First-principles data

PdSe2 [Pa-3], (001) surface, 6.3 Å film
functional: DFT-LDA
WF: 5.27 eV
lab value: PdSe2 (puckered pentagonal layered, Pbca): work function = 4.88 eV (film, 20 layers, Kelvin probe force microscopy)

trigonal TiSnS3Se [No. 156], neutral antisite tin on the selenium sublattice (Sn_Se), 24-atom cell, from the pure elements
functional: PBE+D3(BJ)
formation energy: 1.60 eV

tetragonal MgGaAlSe4 [No. 82], neutral antisite gallium on the aluminum sublattice (Ga_Al), 35-atom cell, from the pure elements
functional: r²SCAN
remark: doubtful: it includes the strain energy of another functional's geometry
formation energy: 0.80 eV

monoclinic Zn2SSe [No. 8], neutral zinc vacancy (V_Zn) (site 1 of 6), 36-atom cell, from the pure elements
functional: WC
formation energy: 3.18 eV

trigonal TiSSe [No. 156], freestanding sheet, 2 layers
functional: DFT-LDA
average DOS within approximately ±0.2 eV of the Fermi level: 0.252 states/eV per atom

tetragonal LaIrSi3(1 0 0) surface [No. 107], 6.4 Å film
functional: GGA-PBEsol
surface formation energy: 1.44 J/m²

monoclinic CoNi2B3 [No. 12]
functional: PET-OMat-S (machine-learned potential)
cell volume per atom: 7.9 Å^3/atom

monoclinic TiSn2Se6 [No. 12], freestanding sheet, 1 layer
functional: PBE+D3(BJ)
cleavage energy: 0.41 J/m²

akimotoite (MgSiO3), (0001) surface plane, 18.3 Å film
functional: rigid-ion Morse (force field)
surface formation energy: 1.51 J/m²

trigonal MgZnO2(11-20) surface [No. 156], 9.9 Å film
functional: HSE06@PBE
calculated VBM–CBM gap: 3.75 eV
lab value: MgZnO2 (alloy, P63mc): band gap = 4.5 eV (film)

B20 MnSi(0 0 1) surface, 8.9 Å film
functional: r²SCAN
magnetic moment: 1.05 μB/atom

bcc In
functional: SevenNet-0 (machine-learned potential)
cell volume per atom: 27.8 Å^3/atom
lab value: In (I4/mmm): volume = 26.02 Å³/atom (diffraction)

L12 Pd3Au [Pm-3m]
functional: GGA-PBEsol
remark: doubtful: it includes the strain energy of another functional's geometry
ΔH_mix from the Fm-3m end members Pd and Au: -57.32 meV/atom

tetragonal scheelite BiVO4(0 0 1) surface, 11.6 Å film
functional: r²SCAN
conduction band minimum below the vacuum level: 5.04 eV

orthorhombic PbCd4Se5(1 0 0) surface [No. 44], 8.9 Å film
functional: GGA-PBE
calculated VBM–CBM gap: 1.30 eV

orthorhombic ZrVP(0 0 1) surface [No. 62], 11.7 Å film
functional: GGA-PBE
remark: doubtful: it includes the strain energy of another functional's geometry
surface formation energy: 2.27 J/m²

tetragonal Li2HgI4 [No. 111], neutral mercury vacancy (V_Hg), 28-atom cell, from the pure elements
functional: DFT-LDA
remark: doubtful: it includes the strain energy of another functional's geometry
formation energy: 2.56 eV

InGaAlN3 [Cm], (010) surface, 9.8 Å film
functional: GGA-PBEsol
ionization potential (IP): 5.34 eV

triclinic Hf2ZrTiCl16 [No. 1]
functional: rev-vdW-DF2
cell volume per atom: 26.3 Å^3/atom

HfTiN [Cmmm]
functional: MACE-MPA-0 (machine-learned potential)
enthalpy of formation: -1.32 eV atom⁻¹

monoclinic In3GaSe4 [No. 11]
functional: PBE+D3(BJ)
enthalpy of formation: -0.48 eV atom⁻¹

rhombohedral HfZrCN(11-20) surface [No. 160], 8.1 Å film
functional: rev-vdW-DF2
WF: 3.47 eV

Zn2Sn2As3P [C2]
functional: GGA-PBEsol
highest Gamma-point phonon wavenumber of the calculated cell: 320.6 cm^-1
ZnSnAs2–ZnSnP2 mixing energy (I-42d endmembers as reference): 1.988 meV/atom

PdNiSi [P31m], neutral Si vacancy (next to 6 Ni and 3 Pd), 27-atom cell
functional: AM05
average DOS within approximately ±0.4 eV of the Fermi level: 0.466 states/eV per atom

Mg2HfSiAs4 [I-4], In substituting for Si, 1 in 4
functional: HSE
calculated maximum bandgap in the neighbourhood of the Fermi energy: 1.206 eV
calculated HOMO-LUMO energy gap ΔE_HL: 0.000 eV
largest single-site spin moment (m_max): 0.107 μB

rhombohedral Bi2Te2Se [No. 166], freestanding sheet, 1 layer
functional: DFT-LDA
conduction band minimum below the vacuum level: 4.79 eV

orthorhombic Sc2InN3(0 1 0) surface [No. 71], 4.5 Å film
functional: GGA-PBEsol
ionization potential (IP): 4.17 eV

NaCl-type BaS(1 1 0) surface, 20.2 Å film
functional: GGA-PBEsol
surface formation energy: 0.72 J/m²

Cd8Te6SeS [F-43m]
functional: GGA-PBEsol
enthalpy of formation: -0.41 eV atom⁻¹

trigonal InAl5N6 [No. 157], tin incorporated on the aluminum sublattice (Sn_Al) (site 1 of 2), 1 in 15
functional: rSCAN
remark: doubtful: it includes the strain energy of another functional's geometry
energy of substitution: 5.41 eV

In2Ga2AlAs5 [Imm2]
functional: GGA-PBEsol
calculated lowest direct bandgap: 0.193 eV

ZnO, (10-10)-oriented slab, about 11 Å thick, with Mg for the outermost Zn
functional: optB88-vdW
ionization potential (IP): 5.27 eV